According to WC, ZrNbAl4 [F-43m] has a density of states N(E) averaged over approximately EF ± 0.2 eV of 0.395 states/eV per atom. According to DFT (PBEsol), WMoAgAl9 [P312] has a bulk elastic modulus of 130 GPa. At the HSE06+BSE level, the potassium lithium gallium fluoride K2LiGaF6 [Fm-3m] shows a binding energy Eb of the lowest-energy direct exciton of 2.458 eV, a lowest optically allowed excitonic transition energy of 7.122 eV and a real part of the complex refractive index at 589 nm with excitonic effects of 1.499. At the DFT (r2SCAN) level, LaTeO3F [P-1] (+1% uniaxial strain along [100]) (remark: without LO-TO splitting) shows a highest Γ-point phonon frequency of 788 1/cm. As measured, Ta2O5 (Amm2) has a band gap of 4.0 eV (powder, diffuse reflectance). According to DFT-LDA, Ta2O5 [Cmmm] (started as Cmmm) has a calculated smallest direct gap of 2.674 eV. At the OFR2 level, intermetallic Ta2Al3Pb [Fmmm] shows a density of states N(E) averaged over approximately EF ± 0.2 eV of 0.343 states/eV per atom. At the DFT (PBEsol) level, Ca2Zn4S5Se [P3m1] shows a calculated energy gap of 1.4 eV. At the r2SCAN+D3(BJ) level, the calcium cadmium tin oxide CaCdSn2O6 [Imm2] (remark: doubtful) shows a direction-averaged hole mass mh (harmonic mean) of 1.972 m_e. According to PET-OMAD-S (machine-learned potential), Ta6AgAu3 [Amm2] (remark: without LO-TO splitting) has a highest Γ-point phonon frequency of 182 1/cm. According to B1WC, CoAsO4 [C2/m] (at 6 GPa) has a calculated smallest direct gap of 3.724 eV. According to GFN1-xTB (tight binding), B2AsN [P-4m2] has a calculated energy gap of 2.1 eV. According to GAM, Cs4HgP2 [R-3m] (remark: doubtful) has a static relative permittivity of 10. At the hybrid DFT (HSE06) level, Rb4PdPtH4 [Cmmm] (on the lattice of Cs4PdPtH4) shows a calculated energy gap of 1.8 eV. According to hybrid DFT (HSE06), intermetallic HfSc3In4 [I4/mmm] (remark: without LO-TO splitting) has a highest Γ-point phonon frequency of 258 1/cm. When unstrained MoTe2 (P63/mmc) is measured, the band gap is 1.0 eV (single crystal, resistivity versus temperature). According to r2SCAN0, 2H-MoTe2 [P63/mmc] (-1.5% [1-100] uniaxial strain, lateral dimensions fixed) has a calculated energy gap of 1.9 eV. At the GAM level, the magnesium cadmium zinc sulfide MgCd2ZnS4 [R3m] shows an electron effective mass of 0.20 m_e.